Calculations on Cs2KCo3Se6 (cesium potassium cobalt selenide) [C2/m, no. 12] (+1.2% biaxial strain in the (100) plane) with vdW-DF yield a theoretical bandgap energy of 0.6 eV.

With HSE06, we obtain for the Y-Ir-Rh compound Y2IrRh [Fm-3m, no. 225] a theoretical bandgap energy of 0.0 eV.

Calculations on CuCNS [P63mc] (-1% biaxial strain in the (10-10) plane) with PBEsol yield a theoretical bandgap energy of 1.9 eV. In the lab, unstrained CuCNS (P63mc) shows a band gap of 3.6 eV.

Calculations on Zn2SO [Pmc21, no. 26] with LDA yield a theoretical bandgap energy of 0.9 eV. As measured, ZnO0.5S0.5 (alloy) has a band gap of 2.6 eV (films by pulsed laser deposition and ALD).

With HSE06, we obtain for Pd3Zn [I4/mmm] a theoretical bandgap energy of 0.0 eV.

Calculations on Sc2Pt4ZnCd [Cmmm] with HISS yield a theoretical bandgap energy of 0.0 eV.

With HSE06, we obtain for BiBa4As3O10 [P1, no. 1] a theoretical bandgap energy of 3.4 eV.

With HSE12, we obtain for the Zr-Cu-Hg compound ZrCu2Hg [Fm-3m, no. 225] (on the lattice of ZrCu2Zn) a theoretical bandgap energy of 0.0 eV.

With r2SCAN+D3(BJ), we obtain for In2Ga2Te5Se [Cm] a theoretical bandgap energy of 0.7 eV.

With HSE06, we obtain for Zn4SeS2Te [Cm] (+2.4% uniaxial strain along [100]) a theoretical bandgap energy of 1.6 eV.

Calculations on HfTiO4 [P21/m] with PBEsol yield a theoretical bandgap energy of 2.8 eV. In experiments on HfTiO4 (orthorhombic, Pbcn), the optical gap is 3.42 eV (film, annealed, indirect allowed transition, XPS Hf:Ti 0.38:0.62, optical absorption).

With HSEsol+SOC, we obtain for KTiO3 [C2/m] a theoretical bandgap energy of 3.4 eV.

With r2SCANh, we obtain for boron nitride [P-6m2, no. 187] a theoretical bandgap energy of 5.6 eV. In experiments on it, the optical gap is 6.04 eV (deep-UV cryogenic micro-photoluminescence of the exciton).

Calculations on Cd3S2Te [Imm2, no. 44] with GW (G0W0 from r2SCAN) yield a theoretical bandgap energy of 1.6 eV.

With SG4, we obtain for In2CdGeAs4 [I-42m, no. 121] a theoretical bandgap energy of 0.0 eV.

With SCAN+rVV10, we obtain for HfSeTe [P3m1, no. 156] a theoretical bandgap energy of 0.0 eV.